## CrFeNiCu (space group P4mm)
DFT-r2SCAN results
DOS near EF (about ±0.2 eV): 0.814 states/eV per atom
average Fermi velocity: 2.749 10⁵ m/s
spin polarization ratio near the Fermi energy: -10.29 %
maximum atom-resolved spin moment: 2.886 μB

## HgGeO3 (space group R32), -1% isotropic strain within the (0001) plane
PBE+D3(BJ) results
remark: doubtful
DOS near EF (about ±0.2 eV): 0.033 states/eV per atom

## TiWMoC2 (space group R3m)
DFT-r2SCAN results
DOS near EF (about ±0.2 eV): 0.650 states/eV per atom

## Ru2PS (space group Pmm2)
revPBE results
DOS near EF (about ±0.2 eV): 0.576 states/eV per atom
average Fermi velocity: 3.294 10⁵ m/s

## A15 V3Sb
MS2 results
remark: doubtful
DOS near EF (about ±0.2 eV): 0.443 states/eV per atom

## B1 yttrium monosulfide, at a pressure of 1 GPa
DFT-PBE results
DOS near EF (about ±0.2 eV): 0.455 states/eV per atom
average Fermi velocity: 8.733 10⁵ m/s

## ordered Ta0.5Nb0.5N (space group I41/amd)
DFT-PBEsol results
DOS near EF (about ±0.2 eV): 0.422 states/eV per atom

## diindium tritelluride (In2Te3), nanosheet, biaxial strain ε∥ = -2%
SCAN results
DOS near EF (about ±0.2 eV): 0.353 states/eV per atom

## TaTiSi2 (space group Cmmm), +0.8% isotropic strain within the (010) plane
DFT (LDA) results
DOS near EF (about ±0.2 eV): 0.519 states/eV per atom
total energy per atom referenced to zero strain: 2.210 meV/atom
avg. in-plane stress (+ = tension): 3.051 GPa

## Pb2HfNbO6 (space group P4/mmm)
DFT (LDA) results
DOS near EF (about ±0.2 eV): 0.359 states/eV per atom

## Pt5RuGe2Si (space group Pm), -2% isotropic strain within the (100) plane
RPBE results
DOS near EF (about ±0.2 eV): 0.567 states/eV per atom

## Hg2BiCl (space group R3m)
DFT-PBE results
DOS near EF (about ±0.2 eV): 0.205 states/eV per atom

## SnSiGe2 (space group P3m1), -1% biaxial strain in the (0001) plane
DFT (LDA) results
DOS near EF (about ±0.2 eV): 0.074 states/eV per atom
total energy per atom referenced to zero strain: 2.426 meV/atom
avg. in-plane stress (+ = tension): -1.628 GPa

## CaCu5-type LaCo5, uniaxially strained by -1% along [1-100]
DFT-PBEsol results
DOS near EF (about ±0.2 eV): 1.572 states/eV per atom
spin polarization ratio near the Fermi energy: -79.61 %
maximum atom-resolved spin moment: 1.446 μB
total energy per atom referenced to zero strain: 0.310 meV/atom
uniaxial tensile stress (negative in compression): -0.880 GPa
experiment: unstrained LaCo5 (P6/mmm): ordered moment = 1.6 μB (for Co, 293 K, time-of-flight neutron powder diffraction)

## MgRuO3 (space group R-3)
DFT-PBEsol results
remark: doubtful: the run may have ended in a false, metastable or unconverged electronic or spin state
DOS near EF (about ±0.2 eV): 0.871 states/eV per atom
maximum atom-resolved spin moment: 0.027 μB

## RbAgF3 (space group Pm-3m), uniaxially strained by +0.5% along [111]
WC results
DOS near EF (about ±0.2 eV): 0.257 states/eV per atom

## ordered Zr0.75Ti0.25N (space group P4/mmm), -0.75% isotropic strain within the (001) plane
DFT (LDA) results
DOS near EF (about ±0.2 eV): 0.377 states/eV per atom
total energy per atom referenced to zero strain: 2.590 meV/atom
avg. in-plane stress (+ = tension): -5.370 GPa

## TiBiFe2O6 (space group R3), uniaxially strained by +1.6% along [1-100]
DFT-PBEsol results
remark: not the ground state
DOS near EF (about ±0.2 eV): 0.572 states/eV per atom
spin polarization ratio near the Fermi energy: -99.33 %
maximum atom-resolved spin moment: 3.490 μB
total energy per atom referenced to zero strain: 1.321 meV/atom
uniaxial tensile stress (negative in compression): 2.350 GPa

## Ge9C (space group Cm)
DFT-r2SCAN results
DOS near EF (about ±0.2 eV): 0.053 states/eV per atom

## RuPtPdNi (space group Pmmm), lattice parameters set to FePtPdNi values
RPBE results
DOS near EF (about ±0.2 eV): 1.504 states/eV per atom
average Fermi velocity: 3.008 10⁵ m/s
maximum atom-resolved spin moment: 0.000 μB

## CoAs2 (space group Pnnm), +2% uniaxial strain along [100]
DFT-PBE results
DOS near EF (about ±0.2 eV): 0.352 states/eV per atom
total energy per atom referenced to zero strain: 3.328 meV/atom
uniaxial tensile stress (negative in compression): 3.497 GPa

## 1T-HfTe2 (space group P-3m1)
LDA (VWN) results
DOS near EF (about ±0.2 eV): 0.284 states/eV per atom
average Fermi velocity: 4.283 10⁵ m/s

## MnZnSeTe (space group P3m1)
WC results
remark: not the ground state
DOS near EF (about ±0.2 eV): 0.284 states/eV per atom
average Fermi velocity: 3.372 10⁵ m/s
spin polarization ratio near the Fermi energy: -3.09 %
maximum atom-resolved spin moment: 4.453 μB

## NbWO4 (space group Cmmm), uniaxially strained by -0.75% along [100]
DFT-PBEsol results
DOS near EF (about ±0.2 eV): 0.471 states/eV per atom
total energy per atom referenced to zero strain: 1.253 meV/atom
uniaxial tensile stress (negative in compression): -4.591 GPa

## CrB-type calcium monosilicide, uniaxially strained by -1% along [010]
AM05 results
DOS near EF (about ±0.2 eV): 0.454 states/eV per atom
average Fermi velocity: 3.636 10⁵ m/s

## ZrTaNb2N4 (space group R-3m)
r2SCAN+rVV10 results
DOS near EF (about ±0.2 eV): 0.377 states/eV per atom

## AlRu (space group Pm-3m), lattice parameters set to HfRu values
DFT-PBEsol results
DOS near EF (about ±0.2 eV): 1.077 states/eV per atom
average Fermi velocity: 4.323 10⁵ m/s
G_VRH: 51.85 GPa
Young's modulus (Voigt–Reuss–Hill average): 123.3 GPa
elastic tensor component C11: 125.1 GPa
elastic tensor component C12: 36.66 GPa
experiment: unstrained AlRu (B2, Pm-3m): Young's modulus = 267 GPa

## ordered Hf0.5Ti0.5Si (space group Cmmm)
LDA (VWN) results
DOS near EF (about ±0.2 eV): 0.519 states/eV per atom

## CsCl-type cobalt monosilicide (space group Pm-3m)
DFT-r2SCAN results
DOS near EF (about ±0.2 eV): 0.343 states/eV per atom
spin polarization ratio near the Fermi energy: -46.13 %
maximum atom-resolved spin moment: 0.943 μB
total-energy difference E − E_P213: 154.3 meV/atom

## CeIr5 (space group P6/mmm), at a pressure of 10 GPa
DFT-r2SCAN results
DOS near EF (about ±0.2 eV): 1.073 states/eV per atom

## ZrSnTe4, nanosheet, +2.4% uniaxial strain along the shortest lattice vector, other dimensions fixed
DFT (LDA) results
DOS near EF (about ±0.2 eV): 0.339 states/eV per atom
total energy per atom referenced to zero strain: 3.742 meV/atom
σ2D (uniaxial, tensile positive): 1.127 N/m

## Zn2PBr (space group P-6m2)
DFT-PBEsol results
DOS near EF (about ±0.2 eV): 0.147 states/eV per atom
elastic tensor component C11: 67.19 GPa
elastic tensor component C12: 78.02 GPa
elastic tensor component C13: 33.24 GPa
elastic tensor component C33: 113.9 GPa
elastic tensor component C44: 22.63 GPa